Task: estimate the r²SCAN result for Ti₃MgN (Pm-3m) (remark: without LO-TO splitting).
Answer: highest zone-center phonon 605 cm⁻¹

Task: estimate the r²SCAN result for TaHfTiGe₆ (P2) (pressure: 1.5 GPa) (remark: without LO-TO splitting).
Answer: highest zone-center phonon 281 cm⁻¹

Task: estimate the rev-vdW-DF2 result for TiCu₃LiTe₄ (P-43m) (remark: without LO-TO splitting).
Answer: highest zone-center phonon 323 cm⁻¹

Q: What does GGA-PBEsol give for Hf₂ScN₂ (Immm) (remark: without LO-TO splitting)?
A: The highest zone-center phonon is 543 cm⁻¹.

Task: estimate the PET-MAD-S 1.6 (machine-learned potential) result for Mo₈W (I4/mmm) (+1.2% (100) biaxial strain) (remark: without LO-TO splitting).
Answer: highest zone-center phonon 233 cm⁻¹

Q: What does r²SCAN give for Pb₅S₂Se₂Te (R3m) (+1% uniaxial deformation along [0001]) (remark: without LO-TO splitting)?
A: The highest zone-center phonon is 221 cm⁻¹.

Task: estimate the HSE06 result for CdCu₂SiSSe₃ (Cm) (-1.6% uniaxial deformation along [100]) (remark: without LO-TO splitting).
Answer: highest zone-center phonon 482 cm⁻¹

Q: What does r²SCAN give for ordered HgS₀.₂Se₀.₈ (I-4m2) (remark: without LO-TO splitting)?
A: The highest zone-center phonon is 229 cm⁻¹.

Q: What does Stillinger-Weber (force field) give for Cd₄SSe₂Te (R3m) (biaxially strained by +2% in the (10-10) plane, cell otherwise fixed) (remark: without LO-TO splitting)?
A: The highest zone-center phonon is 340 cm⁻¹.

Task: estimate the PET-MAD-S 1.6 (machine-learned potential) result for Hg₄S₂SeTe (P-4m2) (remark: without LO-TO splitting).
Answer: highest zone-center phonon 227 cm⁻¹

Task: estimate the MACE-MPA-0 (machine-learned potential) result for ordered GaAs₀.₅Sb₀.₅ (P3m1) (+1.2% uniaxial deformation along [11-20]) (remark: without LO-TO splitting).
Answer: highest zone-center phonon 232 cm⁻¹

Task: estimate the GGA-PBEsol result for Ti₂MgO₅ (Cmcm) (remark: without LO-TO splitting).
Answer: highest zone-center phonon 974 cm⁻¹
In experiments on it, the highest zone-centre phonon is 784 cm⁻¹ (at room temperature, by Raman spectroscopy, on a powder).

Q: What does GGA-PBEsol give for Cu₂AlBa (R3m) (remark: without LO-TO splitting)?
A: The highest zone-center phonon is 290 cm⁻¹.

Q: What does HSE12s give for Heusler SnFeCo₂ (remark: without LO-TO splitting)?
A: The highest zone-center phonon is 219 cm⁻¹.

Q: What does HISS give for Al₂ZnSe₄ (I-42m) (remark: without LO-TO splitting)?
A: The highest zone-center phonon is 422 cm⁻¹.

Q: What does optB86b-vdW give for full-Heusler SnCo₂Sc (pressure: 20 GPa) (remark: without LO-TO splitting)?
A: The highest zone-center phonon is 309 cm⁻¹.